DFT results

triclinic CdIn7P4As3Sb (P1), middle pair; MACE-MPA-0 (machine-learned potential) (remark: doubtful: the cells may differ in a second way, such as a distortion that only some of them made, so their differences needn't come from the stated change); interaction energy of the pair (negative for attraction) 0.323 eV
rhombohedral Cu6Al (R-3m), (11-20) face, 3.9 Å film; HISS (remark: doubtful: it includes the strain energy of another functional's geometry); surface energy 1.5 J/m²
rhombohedral Ti2V3Fe (R-3m), Nb replacing Ti, 25% Nb; DFT (PBEsol); density of states within about 0.4 eV of the Fermi level 0.848 states/eV per atom
monoclinic AgCu9 (C2/m), (010) face, 7.2 Å film; HISS (remark: doubtful); density of states within about 0.2 eV of the Fermi level 0.230 states/eV per atom
tetragonal TiSi4C5 (I-4); TASK; calculated widest gap near the Fermi level 2.511 eV; calculated gap between filled and empty levels 2.511 eV
cubic Mn2FeGa (Fm-3m), (110) face, 6.1 Å film; HSE06 hybrid DFT; largest spin moment on one atom 3.883 μB
rhombohedral GaAl5P6 (R3); HSE06 hybrid DFT; lattice constant a 6.692 Å; lattice constant c 19.04 Å
monoclinic CsKLi2Cd2O4 (Cm); MN12-L; electron effective mass 0.38 electron masses
ScSCl (Pmmn), sheet, 3 layers; rev-vdW-DF2; electron affinity 4.9 eV
monoclinic ordered In0.5Ga0.5N (Cm), As replacing N (site 8 of 8), 1 in 16; r2SCAN+rVV10; substitution energy 2.0 eV
cubic MgYScAl (F-43m); OFR2; density of states within about 0.2 eV of the Fermi level 0.632 states/eV per atom; mean Fermi velocity 3.364 10⁵ m/s
rhombohedral Rh2Co5Ni (R3m); DFT (PBEsol); formation energy 0.1 eV per atom
cubic RuCu3Al8 (Pm-3m), neutral Al on the Cu site, 24-atom cell, from the pure elements; AM05 (remark: doubtful: it includes the strain energy of another functional's geometry); formation energy 0.9 eV
trigonal HfTa3C2As2 (P3m1), Sn replacing As (next to 3 Hf and 3 Ta), 1 in 8; r2SCAN+SOC (remark: doubtful: it includes the strain energy of another functional's geometry); substitution energy 2.1 eV
LiCuIn2Se4 (I-42m); evGW@r2SCAN; calculated widest gap near the Fermi level 0.775 eV; calculated gap between filled and empty levels 0.775 eV; vs experiment: LiCuIn2Se4 (alloy, I-42d): band gap = 1.5 eV
rhombohedral Ti3NiS6 (R-3), (11-20) face, 5.8 Å film; vdW-DF2; ionization energy 5.5 eV
rhombohedral Ti2NAs (R3m); r2SCAN+D3(BJ); volume 13 Å³ per atom
orthorhombic GaSeF (Pnnm), sheet, 1 layer; HSE06+D3; ionization energy 8.4 eV
stannite Cu2ZnSiTe4, Ge replacing Cu, 1 in 10; PET-OMat-S+D3(BJ) (machine-learned potential); substitution energy 1.6 eV
rhombohedral Mg2Al3GaO8 (R-3m); HSE06 hybrid DFT; calculated band gap 6.4 eV
hexagonal YH2Cl (P6/mmm), neutral missing Cl atom, 32-atom cell; HSE06 hybrid DFT (remark: doubtful); net spin moment of the cell 0.000 μB; largest spin moment on one atom 0.000 μB
tetragonal TiNiCu2 (P4/nmm); EAM (force field) (remark: doubtful: it relaxed to a cell whose proportions differ from the given one's by over 8%); lowest optical phonon at the zone centre (negative if imaginary) 91.86 cm⁻¹
2H-niobium disulfide (P63/mmc), Ni replacing Nb, 1 in 8; HSE06+D3(BJ) (remark: doubtful: the cells may differ in a second way, such as a distortion that only some of them made, so their differences needn't come from the stated change); density of states within about 0.4 eV of the Fermi level 0.332 states/eV per atom
tetragonal TiMnAl2 (P4/mmm), neutral missing Ti atom, 32-atom cell, from the pure elements; MACE-MPA-0 (machine-learned potential); formation energy 2.0 eV
BeSiSb2 (I-42d), (110) surface, 10.2 Å film; TASK; ionization energy 4.8 eV
orthorhombic Ca2Ga2O5 (Ima2), Ge replacing O (4-fold site), 1 in 20; optPBE-vdW (remark: doubtful: it includes the strain energy of another functional's geometry); substitution energy 8.5 eV
V5O12 (P1); HSE06 hybrid DFT; calculated widest gap near the Fermi level 2.500 eV; calculated gap between filled and empty levels 2.500 eV; largest spin moment on one atom 0.752 μB
triclinic Sc11Ti2Cu13O26 (P-1), close pair; HSE06 hybrid DFT; calculated gap between filled and empty levels 2.307 eV; net spin moment of the cell 2 μB; largest spin moment on one atom 0.770 μB
hexagonal FrNiBr3 (P63/mmc), neutral interstitial Fr, 30-atom cell; r2SCAN+rVV10; net spin moment of the cell 11 μB; largest spin moment on one atom 1.552 μB
cubic V7Ge (Pm-3); vdW-DF2; density of states within about 0.4 eV of the Fermi level 1.060 states/eV per atom
CaLa2Ni4Ga2 (C2/m), Mn substituting for Ni (4-fold site), 1 in 12; r2SCAN+rVV10 (remark: doubtful: it includes the strain energy of another functional's geometry); substitution energy 0.7 eV
hexagonal Co4PtNi (P6/mmm); PET-OMat-S (machine-learned potential); lowest optical phonon at the zone centre (negative if imaginary) 81.02 cm⁻¹